Computed values

crystal  symmetry  system  functional  remark  result  observed
Sn2NbS6  -  point defect Sb_Sn in a sheet, on 1 of 8 sublattice sites  HSEsol+SOC  doubtful  work function 6.17 eV  -
Nb4Ta3C3N4  #156  point defect S_N (site 3 of 4), doped with 8.33% sulfur  DFT-r2SCAN  -  lattice constant a 3.010 Å; lattice constant c 20.23 Å; mean distance from the doped site to its 6 nearest neighbours 2.381 Å; change in volume per atom 2.043 %  -
PbTe3(1 0 0) slab  #129  d_slab = 13.4 Å  HSE12  -  density of states within about 0.2 eV of the Fermi level 0.096 states/eV per atom  -
Ba2SeTe  R-3m  Bi substituting for Te, 1 in 7  DFT-r2SCAN  doubtful  largest spin moment on one atom 0.565 μB  -
Ga4Se3S  #31  point defect V_Ga^0 (site 1 of 4), 32-atom supercell  r2SCANh  -  theoretical widest gap near the Fermi level 1.521 eV; theoretical gap between filled and empty levels 0.000 eV  -
Sr2As(1 0 0) slab  #139  d_slab = 7.1 Å  PBEsol+D3(BJ)  doubtful: it includes the strain energy of another functional's geometry  surface energy 0.77 J/m2  -
RuSrTeO6  #149  -  HISS  -  net moment 0.22 μB/atom  -
AlMgNa2F7  #74  point defect V_F^0 (next to 2 Mg), 44-atom cell, μi = μi(pure element)  DFT-PBEsol  -  defect formation energy 6.54 eV  -
HgCd2S3  #1  point defect Cu_Cd (site 2 of 3), on 1 of 12 sublattice sites  r2SCAN+D4  doubtful: it includes the strain energy of another functional's geometry  substitution energy 1.68 eV  -
NiTbSb2(1 0 0) slab  #129  d_slab = 8.6 Å  DFT-HSE06  -  net moment 1.64 μB/atom  -
Mn2B (dimanganese boride)  #140  -  DFT-r2SCAN  -  density of states within about 0.4 eV of the Fermi level 0.926 states/eV per atom  -
LaRhSb2  -  (100) film, about 13 Å thick (on the ordered crystal's own axes), with Lu for the outermost La  DFT-HSE06  -  theoretical band gap 0.00 eV  -
Cu3CaS3  #148  point defect V_S^0, 28-atom supercell  DFT-r2SCAN  -  density of states within about 0.4 eV of the Fermi level 0.461 states/eV per atom  -
InCuAu3  -  (100) slab, with a thickness of about 8 Å, orientation given in the ordered crystal's own axes  DFT-HSE06  -  theoretical band gap 0.00 eV  -
PtTe5  #65  -  DFT-r2SCAN  -  density of states within about 0.2 eV of the Fermi level 0.256 states/eV per atom  -
La3Sb(3 1 1) slab  #221  d_slab = 8.9 Å  DFT-r2SCAN  -  mean distance to the nearest neighbour 3.301 Å; distance between the film's outermost nuclei 7.972 Å; shortest distance between two atoms 3.191 Å  -
WMo4Rh5  P4/mmm  -  optB86b-vdW  -  density of states within about 0.4 eV of the Fermi level 0.657 states/eV per atom  -
TiZn  P4/mmm  Hf substituting for Ti, 1 in 16  DFT-r2SCAN  -  density of states within about 0.4 eV of the Fermi level 0.920 states/eV per atom  -
YCo2Ga2  I4/mmm  (100) surface, 4.0 Å film  v2-sregTM  doubtful  net moment 0.29 μB/atom  -
Pd3Se8  #148  point defect Ni_Pd, on 1 of 9 sublattice sites  DFT-r2SCAN  -  substitution energy 0.18 eV  -
Zn3MgS3Se  #156  -  DFT-PBEsol  -  theoretical smallest direct gap 1.607 eV  -
Cu3SbS4  Pmn21  Hf substituting for Sb, 1 in 4  r2SCAN+SOC  doubtful: it includes the strain energy of another functional's geometry  substitution energy -4.01 eV  -
In4Rh2Sc3  #174  point defect Ga_In (12-fold site), on 1 of 12 sublattice sites  DFT-r2SCAN  -  lattice constant a 7.715 Å; lattice constant c 3.439 Å; mean distance from the doped site to its 12 nearest neighbours 3.015 Å; change in volume per atom -1.161 %  -
BeH2 (beryllium dihydride)  #122  (1 1 0) surface, d_slab = 13.9 Å  DFT-HSE06  -  theoretical band gap 5.32 eV  -
SnV2Ti  #131  point defect v_Ti^0, 32-atom cell, μi = μi(pure element)  DFT-PBEsol  -  defect formation energy 1.52 eV  -
Zn2Mg2S3Se  #160  point defect Cu_Zn (next to 4 S), on 1 of 8 sublattice sites  DFT-HSE06  doubtful: it includes the strain energy of another functional's geometry  substitution energy 2.01 eV  -
Ni3Fe  P63/mmc  -  LDA (VWN)  -  net moment 1.14 μB/atom  Ni3Fe (Pm-3m): saturation moment per atom 1.183 μB (magnetic induction)
Ag2CdSiS4  Pmn21  -  RS-DDH  -  theoretical widest gap near the Fermi level 2.370 eV; theoretical gap between filled and empty levels 2.370 eV  band gap 2.56 eV (powder, diffuse reflectance)
Zn3Ni2Hf2(0 0 1) slab  #12  d_slab = 11.6 Å  vdW-DF-C09  -  work function 3.50 eV  -
AlScYN3  #8  -  DFT-r2SCAN  -  hole mass (harmonic mean over directions) 0.514 m_e; shear modulus (Hill average) 108.5 GPa; Young's modulus (Hill average) 266.5 GPa; energy of mixing from Sc2AlN3 and Y2AlN3 in the C2/m structure 46.87 meV/atom; Poisson's ratio (Hill average) 0.228; longitudinal speed of sound in a polycrystal 8.037 km/s  -
Nb3Ta2HfC6  #156  point defect V_Ta^0 (site 1 of 2), 48-atom supercell  DFT-r2SCAN  -  density of states within about 0.4 eV of the Fermi level 0.287 states/eV per atom  -
Sc2BaSe4O12  #2  point defect Sc_i^0, 38-atom cell, μi = μi(pure element)  DFT-PBEsol  -  defect formation energy -2.66 eV  -